DFT results

Crystal, Symmetry, Case, Theory, Remark, Result, expt.
C4O2S4, "P2_1/c, #14", -, HISS, -, computed minimum direct band gap 3.945 eV; m_h* (harmonic average over directions) 3.984 m_0, -
Ni6AlGaSi4, P6/mmm, -, PBEsol+DMFT, -, maximum long-time d-shell magnetic moment in the paramagnetic phase 0.048 μ_B; instantaneous d-shell moment (maximum over sites) 0.970 μ_B; m*/m_band 1.139, -
Co8Ta, "I4/mmm, #139", ferromagnetic, PBEsol, -, average volume per atom 11 Å³/atom, -
CoCu4Ni5, "P4/mmm, #123", under uniaxial strain of -1.6% in the [100] direction, r2SCAN, -, largest local spin magnetic moment μ_spin 1.944 μ_B, -
B2CaSe6Y, "R-3, #148", -, r2SCAN, -, D_calc 3.940 g/cm^3; mean nearest-neighbor separation 2.137 Å; lattice parameter a 6.493 Å; c 21.63 Å; mean distance between the Se site and its first-shell neighbors 1.945 Å, -
HfZrSbAs, P-3m1, -, PET-OMat-S (machine-learned potential), -, S-wave velocity of the polycrystalline material 2.553 km/s; Debye temperature from elastic constants 301.0 K, -
Pd8Tl, "I4/mmm, #139", -, r2SCAN, -, computed band gap 0.0 eV, -
Ag5Mg4Zr, "P4/mmm, #123", -, N12-SX, -, computed band gap 0.0 eV, -
AsFH6Si, "R3m, #160", -, vdW-DF-cx, -, computed band gap 4.8 eV, -
Al2In2PbSrTe8, "P422, #89", -, PBEsol, -, average volume per atom 33 Å³/atom, -
CoNbRuTi, "F-43m, #216", -, r2SCAN, not the ground state, electronic density of states near the Fermi level (within about 0.2 eV) 0.496 states/eV per atom; average band velocity magnitude at E_F 3.645 10⁵ m/s; spin polarization near E_F 35.71 %; arithmetic mean of the Voigt and Reuss shear moduli 78.83 GPa; aggregate Young's modulus Y (VRH) 209.9 GPa; elastic stiffness coefficient c11 300.0 GPa, -
UIrAl, P-62m, -, r2SCAN, -, electronic density of states near the Fermi level (within about 0.2 eV) 0.809 states/eV per atom; spin polarization near E_F 30.67 %; largest local spin magnetic moment μ_spin 1.986 μ_B, "ordered moment = 0.93 μB (for U, neutron diffraction)"